LaSb (space group P63/mmc)
functional: PBEsol
formation energy: -0.95 eV/atom
experiment: LaSb (Fm-3m): formation enthalpy = -261.1 kJ/mol (300 K, direct-reaction isoperibol calorimetry)

NbSn$_{2}$Te$_{6}$ (space group No. 12)
functional: rev-vdW-DF2
remark: doubtful: it includes the strain energy of another functional's geometry
formation energy: -0.17 eV/atom

C$_{3}$H$_{20}$N$_{4}$S$_{10}$ (space group No. 42)
functional: PET-OMAD-S+D3(BJ) (machine-learned potential)
formation energy: -0.27 eV/atom

TiFeO$_{3}$ (space group No. 221)
functional: PBEsol
remark: doubtful
formation energy: -1.39 eV/atom
experiment: TiFeO3 (ilmenite, R-3): formation enthalpy = -1231.9 kJ/mol (298.15 K)

RuIr$_{3}$O$_{8}$ (space group No. 71)
functional: LDA
remark: doubtful: it includes the strain energy of another functional's geometry
formation energy: -1.26 eV/atom

PbGe2SeTe2 (space group Immm)
functional: r²SCAN
formation energy: -0.18 eV/atom

Ru6In5P (space group Immm)
functional: PBEsol
formation energy: 0.00 eV/atom

Rh3Ni3Ru2Al8 (space group P4mm)
functional: HSE06
remark: doubtful: it includes the strain energy of another functional's geometry
formation energy: -1.04 eV/atom

Hf2InGe (space group P4/mmm)
functional: PET-OMat-S (machine-learned potential)
formation energy: -0.29 eV/atom

La$_{2}$RhPt$_{3}$Ge$_{4}$ (space group No. 115)
functional: PBEsol
formation energy: -0.98 eV/atom

NpB$_{2}$Ge (space group No. 166)
functional: PET-OMat-S (machine-learned potential)
formation energy: 0.34 eV/atom

Hf$_{6}$SnSi (space group No. 200)
functional: PBEsol
formation energy: -0.26 eV/atom

In$_{2}$Ga$_{2}$AlSb$_{5}$ (space group No. 5)
functional: PBEsol
remark: doubtful: it relaxed to a cell whose proportions differ from the given one's by over 8%
formation energy: -0.09 eV/atom

HfMnRhIr (space group P-42m)
functional: PBEsol
formation energy: -0.56 eV/atom

IrNiAg$_{3}$Pt$_{2}$ (space group No. 8)
functional: SevenNet-l3i5 (machine-learned potential)
formation energy: 0.22 eV/atom

LiCuHgSiS4 (space group I-4)
functional: LDA
formation energy: -0.75 eV/atom

Fe4PtPd3 (space group P4/mmm)
functional: MS1
remark: doubtful: it includes the strain energy of another functional's geometry
formation energy: -0.21 eV/atom

Y$_{6}$Ga$_{2}$N (space group No. 225)
functional: revTPSS
remark: doubtful: it includes the strain energy of another functional's geometry
formation energy: -0.67 eV/atom

Mo$_{2}$NiCuAl$_{6}$ (space group No. 38)
functional: PET-OMat-S (machine-learned potential)
formation energy: -0.17 eV/atom

Na$_{2}$PdCl$_{6}$ (space group No. 148)
functional: optB88-vdW
formation energy: -1.27 eV/atom

AlAuF6 (space group R-3)
functional: SevenNet-l3i5 (machine-learned potential)
formation energy: -2.20 eV/atom

Sc3TiAl2O9 (space group P-3m1)
functional: MACE-MPA-0 (machine-learned potential)
formation energy: -3.01 eV/atom

VNi (space group No. 221)
functional: r²SCAN
formation energy: -0.05 eV/atom

Mo2VSe2Te4 (space group P3m1)
functional: MACE-MPA-0 (machine-learned potential)
remark: doubtful: it includes the strain energy of another functional's geometry
formation energy: -0.42 eV/atom

Ba$_{2}$ZrPbO$_{6}$ (space group No. 12)
functional: WC
remark: doubtful: it includes the strain energy of another functional's geometry
formation energy: -2.66 eV/atom

FeGeOS (space group P4/nmm)
functional: rev-vdW-DF2
formation energy: -0.62 eV/atom

Cr$_{3}$Au$_{5}$ (space group No. 65)
functional: PET-OMat-S (machine-learned potential)
remark: not the ground state
formation energy: 0.13 eV/atom

Mg$_{3}$ZnPb$_{2}$S$_{4}$Se$_{2}$ (space group No. 1)
functional: r²SCAN
formation energy: -1.12 eV/atom

MgGeO$_{3}$ (space group No. 99)
functional: r²SCAN+D3(BJ)
formation energy: -2.13 eV/atom
experiment: MgGeO3 (phase not stated): formation enthalpy = -1208.3 kJ/mol (298 K)

CaPb$_{4}$S$_{5}$ (space group No. 87)
functional: LDA
remark: doubtful: it includes the strain energy of another functional's geometry
formation energy: -0.93 eV/atom

Pt$_{2}$Re$_{2}$Se$_{5}$Te$_{3}$ (space group No. 156)
functional: GAM
remark: doubtful: it includes the strain energy of another functional's geometry
formation energy: 0.33 eV/atom

ScAuSnS$_{4}$ (space group No. 74)
functional: AM05
remark: doubtful: it includes the strain energy of another functional's geometry
formation energy: -0.84 eV/atom